1. LaRhSi₂ in Cmcm, +2% [010] uniaxial strain: r²SCAN lattice parameter a 4.318 Å, cell length b 17.30 Å, c lattice constant 4.163 Å, density 6.364 g cm⁻³, average nearest-neighbor distance 2.614 Å, shortest Si–neighbor distance in the first coordination shell 2.413 Å
2. tetracyanoethylene (C₆N₄) in P2₁/c, under an applied pressure of 2 GPa: HSE06+D3 lattice parameter a 6.678 Å, cell length b 5.861 Å, c lattice constant 9.220 Å, density 1.551 g cm⁻³, average nearest-neighbor distance 1.192 Å, shortest N–neighbor distance in the first coordination shell 1.151 Å [experiment: C6N4 (P21/c): b = 6.21 Å (295 K, X-ray diffraction, on the paper's own axes)]
3. Sr3CaAg8 in C2, at 2 GPa: r²SCAN lattice parameter a 8.840 Å, cell length b 8.135 Å, c lattice constant 8.855 Å, density 6.720 g cm⁻³, average nearest-neighbor distance 2.916 Å, shortest Ag–neighbor distance in the first coordination shell 2.741 Å
4. Fe₃Co₃Pt₂ in Pmm2: PBEsol lattice parameter a 4.155 Å, cell length b 5.139 Å, c lattice constant 4.484 Å, density 12.74 g cm⁻³, average nearest-neighbor distance 2.518 Å